First-principles data

According to DFT (r2SCAN), Ba3Pd2Bi2S (R-3m) has a formation energy of -1.24 eV/atom. At the PET-OMat, harmonic (on a structure that the potential relaxed and DFT didn't) level, WFeP (Pnma) shows a lowest optical phonon at Γ (negative if imaginary) by a learned potential of 103 cm⁻¹, a highest phonon at Γ without the LO shift by a learned potential of 425 cm⁻¹, a lowest phonon among the waves that double the cell (negative if imaginary) by a learned potential of 75 cm⁻¹, a most imaginary phonon (negative, or 0 if there is none) by a learned potential of 0 cm⁻¹, a top of the phonon spectrum by a learned potential of 426 cm⁻¹ and a mean phonon frequency by a learned potential of 246 cm⁻¹. At the DFT-PBEsol level, BaCd2 (Imma) shows a logarithmic mean energy of the phonons that couple of 6.3 meV and a product of λ and the phonons' mean square energy of 21 meV². According to r2SCAN+rVV10, KAu4In4 (P42/nmc) has a volume of 24.3 Å³/atom. According to r2SCAN, from the optical spectrum, PdGa (P213) has a plasma energy of the free electrons of 4.71 eV. At the DFT (r2SCAN) level, Sc2SnB2 (P-6m2) (remark: the magnetic order is undecided) shows a largest atomic moment of 0.08 μB, a magnetisation of 0.05 T, a size of the spin polarisation at Fermi level of 12 % and a lead of parallel spins over the best other order of 0.1 meV per magnetic atom. According to DFT-PBEsol, CoSi (P-62m) has a resistivity at 300 K of 6.5 μΩ cm. In the lab, CoSi (P213) shows a resistivity of 149 μΩ cm. At the a learned potential, Reuss's bound at 300 K, on a structure that the potential relaxed and DFT didn't level, PdGe3P4 (I-42m) shows a Reuss bulk modulus at 300 K by a learned potential of 89 GPa. According to DFT (r2SCAN), Ag3VO4 (P-43n) has a formation energy of -1.23 eV/atom. At the DFT (LDA) level, CaAg5P (P4/nmm) (compare: mixture) shows a volume in LDA of 17.32 Å³ per atom and a formation energy in LDA of -0.318 eV per atom. At the DFT-PBEsol level, BaHg2In6 (P4/mmm) (wavelength: 633, thickness: 10) shows a least plasma energy over polarisations of 4.42 eV, a ratio of the second-greatest to the greatest of the three principal plasma energies of 1, a reflectance at 633 nm of 82 %, a plasmonic quality −ε1/ε2 at 633 nm of 1.32, a lightness L* of 92 and a redness a* of 1. At the DFT (r2SCAN) level, Co3Cu2Be2Ga2 (I4/mmm) shows a calculated band gap of 0.00 eV. According to hybrid DFT (HSE06), AuSiP (P63mc) has a formation energy of -0.23 eV/atom. According to r2SCAN+rVV10, SrSc2Se4 (P2/m) has a magnetic moment of 0.00 μB/atom. According to hybrid DFT (HSE06), Y2O2(O2) (P-3m1) has a calculated least direct gap of 5.11 eV. According to r2SCAN+rVV10, NiAs-type TiSe has a density of 5.94 g/cm³, an energy above competing phases of 45 meV/atom, a cohesive energy of 5.08 eV/atom and a states at Fermi level of 0.53 per eV per atom. At the DFT (r2SCAN) level, half-Heusler MgCuSb shows a share of sunlight that a flat surface absorbs of 57 %, a plasmonic quality −ε1/ε2 at 633 nm of 0.00, a reflectance at 633 nm of 44 % and a transmittance of daylight through a film 10 nm thick of 24 %. According to DFT-PBEsol, LiScPt2 (Fm-3m) has a formation energy of -0.93 eV/atom. According to DFT (r2SCAN), PbGeBr2Cl2 (P1) has an electronic permittivity of 4.17. According to r2SCAN+rVV10, LaPtSi (I41md) has a magnetic moment of 0.00 μB/atom. According to DFT (r2SCAN), In2Se3 (R3m) has a density of 5.47 g/cm³, an energy above competing phases of -20 meV/atom and a cohesive energy of 3.16 eV/atom. Experiment gives In2Se3 (phase not stated) a density of 5.7 g/cm³ and a cohesive energy of 3.05 eV per atom (heats of formation). At the r2SCAN+rVV10 level, SrHg2IF (P4/nmm) shows a volume of 27.5 Å³/atom. At the PBEsol, quasi-harmonic to first order level, LaRuSi3 (I4mm) shows a mean linear thermal expansion at 300 K by PBEsol of 8.5 10⁻⁶/K, a mean linear thermal expansion from 300 to 1000 K by PBEsol of 9.3 10⁻⁶/K, a mean Grüneisen parameter at 300 K by PBEsol of 1.49 and a thermal pressure coefficient at 300 K by PBEsol of 3.15 MPa/K. At the r2SCAN+rVV10 level, Rb2KBiBr6 (Fm-3m) shows a formation energy of -1.49 eV/atom. At the DFT (r2SCAN) level, KIO3 (P1) shows a volume of 17.8 Å³/atom. As measured, KIO3 (P1) has a volume of 17.78 Å³/atom (diffraction). According to DFT (r2SCAN), Li2CeN2 (P-3m1) has a volume of 12.0 Å³/atom. At the HSE06+D3 level, PdZrCl6 (C2/m) shows a calculated band gap of 2.81 eV. At the r2SCAN+rVV10 level, Tl2AgScF6 (Fm-3m) shows a volume of 16.7 Å³/atom. At the PBEsol with the coupling to phonons level, ScNb2As (Cmcm) shows a Sommerfeld coefficient γ of 7.61 mJ/(mol K²). According to hybrid DFT (HSE06), TlPbLuF6 (F-43m) has a calculated least direct gap of 5.43 eV. At the r2SCAN+rVV10 level, Ca2Ag (Pnma) shows a volume of 32.6 Å³/atom. At the a learned potential, which relaxed it where DFT didn't level, CaRh2B2C (I4/mmm) shows a volume, as a learned potential alone relaxes it of 12.30 Å³ per atom, a formation energy, as a learned potential alone relaxes it of -0.385 eV per atom and an energy above rivals, as a learned potential alone relaxes it of 145 meV per atom.